Simulation summary

InSbTe2 in C2/m; GGA-PBEsol; volume: 36.3 Å³/atom
TaFeTe2 in P3m1, FM configuration; rVV10; volume: 24.9 Å³/atom
NbCo2NiSi5 in P3m1, +0.5% uniaxial strain along [1-100]; GFN1-xTB (tight binding); volume: 14.6 Å³/atom
In3Ga4NAs6 in R3m; r²SCAN; volume: 23.6 Å³/atom
Tl2SeCl4Br2 in I4/mmm, under biaxial strain of +1.5% in the (001) plane; GGA-PBEsol; volume: 27.5 Å³/atom
ordered Cd0.2Zn0.8Se0.2Te0.8 in Imm2; r2SCAN+rVV10; volume: 28.1 Å³/atom
InBi2 in P6/mmm; PBEsol+SOC; volume: 30.5 Å³/atom
ordered Zr0.25Ti0.75Se3 in Cm; GFN1-xTB (tight binding) (remark: doubtful); volume: 19.0 Å³/atom
Ti3VCN in Amm2; GGA-PBEsol; volume: 11.9 Å³/atom
ordered BaSn0.25Ge0.75O3 in P1, under biaxial strain of -2% in the (001) plane; HSE; volume: 17.1 Å³/atom
Zr2SiC in P6_3/mmc; HSE; volume: 16.0 Å³/atom
Mg2Ge3 in Pnnm; PET-OMAD-S (machine-learned potential); volume: 20.4 Å³/atom
Pt5SnSb in P4/mmm, at 12 GPa; GGA-PBEsol; volume: 16.5 Å³/atom
ordered Ge1.5Si1.5N4 in R3; r²SCAN; volume: 10.4 Å³/atom
Ge in Ia-3; GFN1-xTB (tight binding); volume: 22.6 Å³/atom [experiment: Ge (Fd-3m): volume 22.63 Å³/atom (298 K, diffraction)]
LuVPO in Pmma, under biaxial strain of +2% in the (100) plane; HSE; volume: 17.7 Å³/atom
Cu2C3S3 in P-1; GGA-PBEsol; volume: 14.4 Å³/atom
La2AuHgSi2 in P-6m2; r²SCAN; volume: 24.2 Å³/atom
monoclinic CBr4; r2SCAN+D3(BJ); volume: 30.0 Å³/atom [experiment: volume 31.88 Å³/atom (diffraction)]
HfAlIr2 in Fm-3m; AM05; volume: 15.4 Å³/atom
BiTeF in P6_3mc; HSE06+D3(BJ); volume: 25.6 Å³/atom
NiCo2S4 in Fd-3m, -2% biaxial strain in the (001) plane; r²SCAN; volume: 14.0 Å³/atom
SrLi2Pt in Cmcm; PET-OMat-S (machine-learned potential); volume: 22.9 Å³/atom
CsMg3ZnPAs2 in Pmm2, under biaxial strain of -0.5% in the (010) plane; MACE-MPA-0+D3(BJ) (machine-learned potential); volume: 23.9 Å³/atom
Ca6HfS8 in Fm-3m, uniaxial strain ε = +1.5% along [111]; GGA-PBEsol; volume: 23.5 Å³/atom
BaVAsO6 in P-31c; MS0; volume: 13.9 Å³/atom
Pt5Cu2Al7 in Cmmm; r²SCAN; volume: 14.0 Å³/atom
ordered Cd0.25Hg0.75S in P-43m, under biaxial strain of -1.5% in the (110) plane; GGA-PBEsol; volume: 25.0 Å³/atom
LaSnSbO6 in P-31c; r²SCAN; volume: 14.3 Å³/atom
Ge2S3H2 in R-3, at 6 GPa; r2SCAN+D3(BJ); volume: 16.5 Å³/atom
ordered HfPtZn0.75Cd0.25 in P-1, under biaxial strain of +1.2% in the (010) plane; GGA-PBEsol; volume: 17.4 Å³/atom
V5Ru3 in P4/mmm, under biaxial strain of +0.75% in the (001) plane; rVV10; volume: 13.8 Å³/atom